orthorhombic GeSi [Pmma], under biaxial strain of +3% in the (010) plane, other dimensions fixed
functional: Tersoff (force field)
remark: without LO-TO splitting
highest optical phonon frequency at Γ: 458 cm^-1
observed: Si0.5Ge0.5 (diamond-type random alloy, Fd-3m): highest zone-centre phonon = 490 cm⁻¹ (film, 300 K, Raman scattering)

antifluorite Cl₆K₂Pt
functional: r²SCAN
cell volume per atom: 26.0 A^3/atom
observed: volume = 25.69 Å³/atom (293 K, diffraction)

HgZnSeTe [R3m]
functional: PET-MAD-S 1.6 (machine-learned potential)
cell volume per atom: 29.0 A^3/atom

orthorhombic LaLuO₃
functional: PET-OMat-S (machine-learned potential)
cell volume per atom: 14.7 A^3/atom

Ga3Al2Sb2As3 [R3m]
functional: MACE-MPA-0 (machine-learned potential)
remark: without LO-TO splitting
highest optical phonon frequency at Γ: 337 cm^-1

trigonal Pb₃S₂Se [P3̄m1], ε_[0001] = +1.5%, uniaxial
functional: PBEsol0
theoretical smallest direct gap: 1.288 eV

orthorhombic Sb₂Se₃ [Pnma], ε_[001] = -0.5%, uniaxial
functional: HSE06@PBE
theoretical VBM–CBM gap: 1.17 eV
observed: unstrained Sb2Se3 (orthorhombic, Pnma): band gap = 1.2 eV

tetragonal Cd₃SeTe₂ [I4̄m2]
functional: Stillinger-Weber (force field)
elastic stiffness constant C44: 26.68 GPa
Poisson's ratio (Voigt–Reuss–Hill average): 0.288
speed of sound (longitudinal, polycrystalline): 3.611 km/s
speed of sound (shear waves, polycrystal): 1.972 km/s
Debye characteristic temperature from elastic data: 206.7 K

rhombohedral AlFeLa₂O₆ [R3̄]
functional: vdW-DF-cx
remark: doubtful: it includes the strain energy of another functional's geometry
formation energy: -3.00 eV per atom

monoclinic NbPtS₂Se₂ [P2/m]
functional: LDA
near-Fermi-level density of states (DOS, window half-width ≈ 0.2 eV): 0.647 states/eV per atom

AlB2-type NbB2 [P6/mmm], +2% uniaxial strain along [0001], other dimensions held
functional: GGA-PBEsol
lowest zone-center optical phonon frequency (negative if imaginary): 414.9 cm^-1

orthorhombic As₂MgSi [Pna2₁], with the lattice vectors of MgSiP₂
functional: HSE06@PBE
theoretical smallest direct gap: 2.132 eV
observed: unstrained As2MgSi (I-42d): band gap = 1.83 eV